Calculated properties

FeMn3La4Si4 (Pmm2), (001)-plane biaxial strain: +1.5% / DFT (PBEsol) / calculated band gap: 0.00 eV
PbGe3 (P3m1) / SCAN (remark: doubtful: it includes the strain energy of another functional's geometry) / formation energy: 0.18 eV/atom
CaZrO2F2 (R3m) / revPBE / calculated band gap: 3.96 eV
cubic perovskite PbCsF3 / DFT (LDA) / volume: 21.2 Å³/atom [measured: volume 22.12 Å³/atom (diffraction)]
Hg5S3Se2 (R3m), (0001)-plane biaxial strain: +1% / DFT (PBEsol) / strain normal to the (0001) plane: -0.902 %
Sr4ZrO6 (R-3c) / SevenNet-l3i5 (machine-learned potential) / lowest optical phonon at the zone centre (negative if imaginary): 67.06 cm⁻¹
Ni3PdFe2Mn2 (P4mm), -1.5% strain applied along the [001] axis / PET-OMat-S (machine-learned potential) / energy relative to the unstrained cell: 0.659 meV/atom / uniaxial stress, positive in tension: -1.140 GPa
rocksalt CdS / PBE0 / calculated band gap: 1.60 eV [measured: CdS (hexagonal, P63mc): band gap 2.42 eV]
W4S7Te (P3m1) / PET-OMAD-S+D3(BJ) (machine-learned potential) / elastic constant C44: 27.57 GPa / Poisson's ratio (Hill average): 0.230
AuNi3 (Imm2), (010)-plane biaxial strain: +0.5% / DFT (PBEsol) / calculated band gap: 0.00 eV
ReZrS3Te (P3m1) / AM05 / density of states within about 0.2 eV of the Fermi level: 0.889 states/eV per atom
Pb4S2SeTe (C2/m) / DFT (r2SCAN) / volume: 29.2 Å³/atom
CrMoB4 (P6/mmm) / rSCAN / magnetic moment: 0.00 μB/atom
Fe5Ti3B2 (P4/mbm) / DFT (PBE) / largest spin moment on one atom: 0.330 μB
HfSi2O6 (C222), fixed TiSi2O6 cell / DFT (PBEsol) / electron effective mass: 0.58 m_e
Ga4InN5 (R3m) / PET-OMAD-S (machine-learned potential) / lowest optical phonon at the zone centre (negative if imaginary): 65.63 cm⁻¹